DFT results

La₂Ir₉B₆ in P6/mmm, no. 191 was studied in r²SCAN, where its shear modulus equals 133 GPa, its Young's modulus equals 339 GPa, its Poisson ratio equals 0.27, its density equals 14.3 g/cm³, its hydrostatic bulk modulus equals 245 GPa and its universal anisotropy index equals 0.08.
Within r²SCAN, Sr2ZnSnO5 in Cmc21 is found to have a mean Bader basin volume (Sr) of 16.0 Å³, a mean Bader basin volume (Zn) of 10.5 Å³, a mean Bader basin volume (Sn) of 10.6 Å³ and a mean Bader basin volume (O) of 14.1 Å³.
CeRhSn2 in Cmcm was studied in r²SCAN, where its mean Bader basin volume (Ce) equals 22.5 Å³, its mean Bader basin volume (Rh) equals 22.7 Å³ and its mean Bader basin volume (Sn) equals 25.1 Å³.
LaZn₅Al₇ in Imm2, no. 44 was studied in r²SCAN, where its field gradient Vzz (La) equals 1.02 ×10²¹ V/m², its field gradient's asymmetry (La) equals 0.77, its quadrupole coupling size (La) equals 5.09 MHz and its highest NQR line (La) equals 1.02 MHz.
Within r²SCAN, Ti5C4O in C2/m is found to have a mean Bader charge (Ti) of 1.80 e, a mean Bader charge (C) of -1.89 e and a mean Bader charge (O) of -1.42 e.
Experiment gives CsIO3 (R3m) a band gap of 4.2 eV (powder). CsIO₃ in Pmn2₁, no. 31 was studied in HSE06, where its theoretical band gap equals 4.23 eV.
Within r2SCAN+rVV10, PSe in C2/m, no. 12 is found to have an electron effective mass of 0.29 m_e.
Within r²SCAN, RuIrGa₂ in P4/mmm, no. 123 is found to have an interband ε2 (0.5 eV) of 26, an interband ε2 (0.75 eV) of 11, an interband ε2 (1 eV) of 7.6, an interband ε2 (1.25 eV) of 6.6, an interband ε2 (1.5 eV) of 6.5 and an interband ε2 (2 eV) of 9.5.